Computed values

According to PET-OMat-S (machine-learned potential), TaScC2 in R-3m, #166 has a formation energy from the elements of -0.74 eV/atom.

At the LDA level, a Hg_In center in ZB indium phosphide (1 in 16) (remark: doubtful) shows an energy of substitution of 1.23 eV.

At the r2SCAN level, a neutral V_Hg center in mercury selenide (HgSe) in I-4m2, #119 (under -0.75% of biaxial strain in the (001) plane, 32-atom cell) shows a calculated E_LUMO − E_HOMO of 0.000 eV.

According to PBE, the ordered Hf0.5Ti0.5N(110) surface in P4/mmm, #123 (10.9 Å film) has an E_vac − E_F of 2.37 eV.

According to PBEsol, the ordered Si1.5Ge0.5C(100) surface in Imm2, #44 (9.6 Å film) has a conduction band minimum below the vacuum level of 4.77 eV.

At the LDA level, the t-zirconia(100) surface (9.0 Å film) shows an E_vac − E_VBM of 5.47 eV.

At the PBEsol level, the (111) facet of yttrium hexaboride (YB6) in Pm-3m, #221 (4.7 Å film) (remark: doubtful: it includes the strain energy of another functional's geometry) shows a specific surface energy of 1.75 J m-2.

According to PBEsol, Heusler InCo2Fe (remark: doubtful) has a density of states N(E) averaged over approximately E_F ± 0.2 eV of 0.330 states/eV per atom and a near-E_F spin polarization of 26.45 %.

At the r2SCAN level, B1 silver bromide shows an atomic volume of 24.2 Å3/atom. Measurements on it find a volume of 24.04 Å³/atom (diffraction).

At the PW91 level, the hcp cobalt(0001) surface in P63/mmc, #194 (10.1 Å film) shows an E_vac − E_F of 4.99 eV. As measured, the (0001) surface of Co (P63/mmc) has a work function of 5.1 eV (hcp, (0001) face, 300 K, photoemission).

At the MACE-MPA-0 (machine-learned potential) level, the CoReP(010) surface in Pnma, #62 (3.8 Å film) shows a specific surface energy of 2.36 J m-2.

At the GLLB-SC level, the CuSi2N3(110) surface in Cmc21, #36 (9.5 Å film) shows a calculated smallest valence-to-conduction band gap at the same k-point of 4.276 eV.

At the PBEsol level, a Cd_Ni center in nickel oxide (NiO) in R-3m, #166 (1 in 14) shows a unit-cell parameter a of 2.951 Å, a lattice parameter c of 7.189 Å, an average nearest-neighbor distance at the 6-coordinate dopant site of 2.245 Å and a relative variation of the volume per atom of 3.384 %.

According to HSE06, ZrTiO4 in P2/c has a calculated energy band gap of 4.28 eV. Experiment gives ZrTiO4 (alloy, Pbcn) a band gap of 3.65 eV (diffuse reflectance at room temperature).

According to PBE, a Ni_Ir center in Ir2Sr in Fd-3m, #227 (1 in 16) has an energy of substitution of 0.13 eV.

At the RPBE level, an atomically thin sheet of VNbS2Se2 (remark: doubtful) shows an E_vac − E_F of 5.28 eV.

At the LDA level, Ga substituting for Si (site 3 of 3) in TaSiC2 in P3m1 (1 in 9) shows a density of states N(E) averaged over approximately E_F ± 0.4 eV of 0.312 states/eV per atom.

At the GFN1-xTB (tight binding) level, In4PAs2Sb in Pmm2 shows an atomic volume of 29.0 Å3/atom.

According to r2SCAN+SOC, a neutral V_C center in WNbCN in Pmm2, #25 (32-atom cell) has a density of states N(E) averaged over approximately E_F ± 0.4 eV of 0.205 states/eV per atom.

At the r2SCAN+rVV10 level, an atomically thin sheet of zirconium diselenide (ZrSe2) shows an E_vac − E_VBM of 5.86 eV.

According to r2SCAN, the zinc-blende Si0.5Ge0.5(110) surface in F-43m, #216 (15.8 Å film, hydrogen-capped) has a conduction band minimum below the vacuum level of 3.46 eV.

According to PBE0@PBE, the (10-11) facet of brizziite (sodium antimonate) (4.5 Å film) has a calculated smallest valence-to-conduction band gap at the same k-point of 4.803 eV. In experiments on bulk NaSbO3 (ilmenite, R-3), the band gap is 3.6 eV.

According to r2SCAN, the Pb2RbAsBr2(11-20) surface in P-6m2, #187 (8.6 Å film) has an average nearest-neighbor distance of 3.023 Å, a slab thickness between the outermost nuclei of 7.409 Å and a shortest nearest-neighbor distance of 2.861 Å.

At the PBE+D3 level, a neutral V_O center (site 2 of 4) in Sn2GeSiO8 in Cmm2, #35 (24-atom cell, from the pure elements) (remark: doubtful: it includes the strain energy of another functional's geometry) shows a ΔE_f of 3.51 eV.